Calculated properties

Co4HfZrSi4 in Cmmm was studied in PBEsol, where its density of states within about 0.2 eV of the Fermi level equals 0.521 states/eV per atom.

Within PBE, CoAgSnSb in Pmn2$_{1}$, #31 is found to have a density of states within about 0.2 eV of the Fermi level of 0.609 states/eV per atom, a spin polarisation near the Fermi level of -13.68 % and a largest spin moment on one atom of 0.750 μB.

VCo3N in Pm-3m (+0.5% biaxial strain in the (001) plane) was studied in PBE, where its density of states within about 0.2 eV of the Fermi level equals 1.082 states/eV per atom, its spin polarisation near the Fermi level equals 37.77 %, its largest spin moment on one atom equals 1.212 μB, its energy relative to the unstrained cell equals 0.646 meV/atom and its mean in-plane stress, positive in tension equals 2.216 GPa.

VTi2ZrN4 in P2/m (-1% biaxial strain in the (010) plane) was studied in PBEsol, where its density of states within about 0.2 eV of the Fermi level equals 0.454 states/eV per atom, its spin polarisation near the Fermi level equals 1.75 %, its largest spin moment on one atom equals 0.590 μB, its energy relative to the unstrained cell equals 3.702 meV/atom and its mean in-plane stress, positive in tension equals -5.809 GPa.

Within PBEsol, SnPbGe$_{2}$ in P$\bar{4}$m2, #115 ((110) in-plane biaxial strain of -0.5%) (remark: doubtful) is found to have a density of states within about 0.2 eV of the Fermi level of 0.105 states/eV per atom.

Within PBEsol, PtPd$_{3}$Ni$_{2}$Si$_{3}$ in Amm2, #38 (uniaxial strain ε = +1% along [001]) is found to have a density of states within about 0.2 eV of the Fermi level of 0.212 states/eV per atom, an energy relative to the unstrained cell of 0.625 meV/atom and a uniaxial stress, positive in tension of 1.572 GPa.

Within AM05, LaZn$_{2}$ in Imma, #74 (+1.6% equibiaxial strain in (001), other strain components zero) is found to have a density of states within about 0.2 eV of the Fermi level of 0.845 states/eV per atom.

InSnTe$_{2}$ in P4/mmm, #123 ((001) in-plane biaxial strain of +0.5%) was studied in r²SCAN, where its density of states within about 0.2 eV of the Fermi level equals 0.387 states/eV per atom, its mean Fermi velocity equals 6.428 10⁵ m/s, its energy relative to the unstrained cell equals 0.368 meV/atom and its mean in-plane stress, positive in tension equals 0.513 GPa.

MgAgAs-type ErNiSb ((001) in-plane biaxial strain of -2.25%) was studied in PBEsol (remark: doubtful), where its density of states within about 0.2 eV of the Fermi level equals 2.578 states/eV per atom and its energy relative to the unstrained cell equals 14.12 meV/atom.

Within r2SCAN+rVV10, In$_{3}$AlN$_{3}$As in R3m, #160 (remark: doubtful) is found to have a density of states within about 0.2 eV of the Fermi level of 0.045 states/eV per atom.

Ag$_{3}$CuNi$_{2}$Sn$_{2}$ in Pm, #6 (shear strain of +6.75% between the [100] and [010] directions) was studied in r²SCAN, where its density of states within about 0.2 eV of the Fermi level equals 0.403 states/eV per atom, its energy relative to the unstrained cell equals 1.895 meV/atom and its shear stress equals 0.514 GPa.

Within PBE+D3(BJ), V$_{3}$S$_{4}$Se$_{2}$ in P$\bar{3}$m1, #164 (keeping the Sn$_{3}$S$_{4}$Se$_{2}$ lattice) is found to have a density of states within about 0.2 eV of the Fermi level of 1.202 states/eV per atom, a spin polarisation near the Fermi level of 88.82 % and a largest spin moment on one atom of 1.411 μB.

Within PW91, a 2D sheet of HfVSe$_{4}$ (keeping the HfVS$_{4}$ lattice) is found to have a density of states within about 0.2 eV of the Fermi level of 0.472 states/eV per atom, a spin polarisation near the Fermi level of 48.20 % and a largest spin moment on one atom of 0.969 μB.

Within revTPSS, Ir$_{2}$CoAl in P3m1, #156 is found to have a density of states within about 0.2 eV of the Fermi level of 1.077 states/eV per atom, a mean Fermi velocity of 2.744 10⁵ m/s, a spin polarisation near the Fermi level of -12.30 % and a largest spin moment on one atom of 1.209 μB.

Ru$_{2}$RhNiAl$_{4}$ in R$\bar{3}$m, #166 was studied in LDA, where its density of states within about 0.2 eV of the Fermi level equals 0.181 states/eV per atom.

Within r2SCAN+SOC, IrO2 in P42/mnm is found to have a density of states within about 0.2 eV of the Fermi level of 0.453 states/eV per atom.

Nb$_{2}$MoN$_{3}$ in P$\bar{6}$m2, #187 (keeping the W$_{2}$MoN$_{3}$ lattice) was studied in WC, where its density of states within about 0.2 eV of the Fermi level equals 0.354 states/eV per atom.

ordered Ta$_{0.5}$Nb$_{1.5}$Se$_{3}$ in Pm, #6 was studied in r²SCAN, where its density of states within about 0.2 eV of the Fermi level equals 0.408 states/eV per atom.

PdNiSi$_{2}$ in P2$_{1}$/m, #11 ((001) in-plane biaxial strain of +1.5%) was studied in PBE, where its density of states within about 0.2 eV of the Fermi level equals 0.309 states/eV per atom, its energy relative to the unstrained cell equals 4.259 meV/atom and its mean in-plane stress, positive in tension equals 3.329 GPa.

As measured, unstrained FeP (Pnma) has an ordered moment of 0.4 μB (for Fe, roughly, by neutron diffraction). MnP-type iron monophosphide (shear strain of +4.5% between the [100] and [001] directions) was studied in r²SCAN, where its density of states within about 0.2 eV of the Fermi level equals 0.142 states/eV per atom and its largest spin moment on one atom equals 1.071 μB.

Within LDA, alpha-zirconium in P6$_{3}$/mmc, #194 ((10$\bar{1}$0) in-plane biaxial strain of +2%) is found to have a density of states within about 0.2 eV of the Fermi level of 1.141 states/eV per atom and a mean Fermi velocity of 3.125 10⁵ m/s.

TiCoGe in P$\bar{6}$2m, #189 ((0001) in-plane biaxial strain of +0.75%) was studied in PBEsol, where its density of states within about 0.2 eV of the Fermi level equals 0.936 states/eV per atom and its largest spin moment on one atom equals 0.000 μB.

Within LDA, ordered Mg$_{0.25}$Zn$_{0.75}$S in Pm$\bar{3}$m, #221 (under an applied pressure of 2.5 GPa) (remark: doubtful) is found to have a density of states within about 0.2 eV of the Fermi level of 0.107 states/eV per atom.

Within vdW-DF-cx, HfZr$_{2}$Al$_{2}$N$_{5}$ in R$\bar{3}$m, #166 (keeping the HfZr$_{2}$V$_{2}$N$_{5}$ lattice) is found to have a density of states within about 0.2 eV of the Fermi level of 0.242 states/eV per atom.

Within r²SCAN, Ba2TiReO6 in Fm-3m (on the lattice of Sr2TiReO6) is found to have a density of states within about 0.2 eV of the Fermi level of 0.423 states/eV per atom.

Within LDA, Ta$_{2}$NbSe$_{2}$Te$_{4}$ in Cm, #8 (uniaxial strain ε = +0.75% along [001]) is found to have a density of states within about 0.2 eV of the Fermi level of 0.346 states/eV per atom.

Within PBEsol, Mo in P63/mmc is found to have a density of states within about 0.2 eV of the Fermi level of 1.309 states/eV per atom and a mean Fermi velocity of 5.202 10⁵ m/s.

Within PBEsol, a 2D sheet of CrTaSe$_{4}$ (uniaxially strained by +0.8% along a shortest lattice vector) is found to have a density of states within about 0.2 eV of the Fermi level of 0.393 states/eV per atom, a spin polarisation near the Fermi level of 12.87 %, a largest spin moment on one atom of 2.510 μB, an energy relative to the unstrained cell of 0.395 meV/atom and a uniaxial stress, positive in tension of 0.539 N/m.

GdRu2Ge2 in I4/mmm was studied in PBEsol, where its density of states within about 0.2 eV of the Fermi level equals 0.582 states/eV per atom, its spin polarisation near the Fermi level equals -7.51 % and its largest spin moment on one atom equals 6.802 μB.

Within r2SCAN+D3(BJ), NaSr$_{2}$SiBr in P4mm, #99 is found to have a density of states within about 0.2 eV of the Fermi level of 0.126 states/eV per atom.

Within LAK, vanadium dioxide in Fm$\bar{3}$m, #225 (under an applied pressure of 6 GPa) is found to have a density of states within about 0.2 eV of the Fermi level of 0.611 states/eV per atom, a mean Fermi velocity of 1.473 10⁵ m/s, a spin polarisation near the Fermi level of 100 % and a largest spin moment on one atom of 1.188 μB.

Ta$_{6}$O in C2/m, #12 ((001) in-plane biaxial strain of -2%) was studied in PBE, where its density of states within about 0.2 eV of the Fermi level equals 0.522 states/eV per atom.